Computed values

formula  space group  functional  remark  result  experiment
cubic Ni1 Ru1 Si1  F4̄3m  SevenNet-l3i5 (machine-learned potential)  -  shear modulus (VRH average) 10.84 GPa; VRH Young's modulus 32.17 GPa; C11 346.4 GPa; C12 311.2 GPa; C44 7.75 GPa  -
orthorhombic Al1 B3 N2 P2  Imm2  PET-OMat-S+D3(BJ) (machine-learned potential)  -  shear modulus (VRH average) 31.07 GPa; VRH Young's modulus 78.78 GPa; Poisson's ratio ν_H in the Hill approximation 0.268  -
K4HfCO6  Imm2  CHGNet 0.3.0 (machine-learned potential)  -  shear modulus (VRH average) 11.71 GPa; VRH Young's modulus 31.59 GPa; Poisson's ratio ν_H in the Hill approximation 0.349; longitudinal sound velocity v_l (polycrystalline) 3.883 km/s; transverse acoustic velocity v_T in polycrystalline form 1.869 km/s; θ_D from the mean sound velocity 237.4 K  -
monoclinic Ga2 Gd1 In1 O6  Cm  MACE-MPA-0 (machine-learned potential)  -  shear modulus (VRH average) 45.65 GPa; VRH Young's modulus 120.4 GPa; Poisson's ratio ν_H in the Hill approximation 0.318; longitudinal sound velocity v_l (polycrystalline) 5.140 km/s; transverse acoustic velocity v_T in polycrystalline form 2.654 km/s; θ_D from the mean sound velocity 376.2 K  -
B1 chromium mononitride  -  CHGNet 0.3.0 (machine-learned potential)  not the ground state  shear modulus (VRH average) 44.78 GPa; VRH Young's modulus 123.0 GPa; C11 264.9 GPa; C12 111.4 GPa; C44 30.74 GPa; Poisson's ratio ν_H in the Hill approximation 0.374  Young's modulus 400 GPa (298 K); CrN (Fm-3m): C11 540 GPa (film, X-ray diffraction strain analysis of a polycrystalline coating), Poisson's ratio 0.22 (film)
cubic ordered InSb₀.₂₅P₀.₇₅  P4̄3m  SevenNet-l3i5 (machine-learned potential)  -  shear modulus (VRH average) 26.45 GPa; VRH Young's modulus 66.84 GPa; C11 74.83 GPa; C12 33.32 GPa; C44 31.10 GPa; Poisson's ratio ν_H in the Hill approximation 0.264  -
trigonal Co5 Ge2 Ru2 Si2  P3m1  MACE-MPA-0 (machine-learned potential)  -  shear modulus (VRH average) 51.80 GPa; VRH Young's modulus 142.2 GPa; C11 297.6 GPa; C12 185.5 GPa; C13 126.8 GPa; C33 232.8 GPa  -
orthorhombic Mg3 O7 Zr2  Cmc2₁  SevenNet-0 (machine-learned potential)  -  shear modulus (VRH average) 69.50 GPa; VRH Young's modulus 178.1 GPa; Poisson's ratio ν_H in the Hill approximation 0.281; longitudinal sound velocity v_l (polycrystalline) 7.261 km/s; transverse acoustic velocity v_T in polycrystalline form 4.006 km/s; θ_D from the mean sound velocity 584.8 K  -
aluminium nitride  -  DFT-LDA  -  shear modulus (VRH average) 123.2 GPa; VRH Young's modulus 308.0 GPa; C11 387.2 GPa; C12 139.3 GPa; C13 106.0 GPa  shear modulus 137 GPa (ceramic, 298 K, hot-pressed), Young's modulus 310 GPa (hexagonal), C11 410 GPa, C12 148.5 GPa (single crystal, ultrasonic pulse-echo), C13 99 GPa
orthorhombic ordered Si₀.₅Ge₀.₅  Pmna  GFN1-xTB (tight binding)  -  shear modulus (VRH average) 39.47 GPa; VRH Young's modulus 101.4 GPa  -
trigonal ordered Sn₀.₃₇₅Ge₀.₃₇₅Si₀.₂₅  P3m1  GFN1-xTB (tight binding)  -  shear modulus (VRH average) 10.34 GPa; VRH Young's modulus 29.13 GPa; C11 58.80 GPa; C12 51.64 GPa; C13 38.66 GPa; C33 116.7 GPa  -
tetragonal ordered SnTe₀.₅S₀.₅  P4/mmm  GGA-PBE  -  shear modulus (VRH average) 26.99 GPa; VRH Young's modulus 67.47 GPa; C11 80.96 GPa; C12 46.27 GPa; C13 8.41 GPa; C33 117.0 GPa  -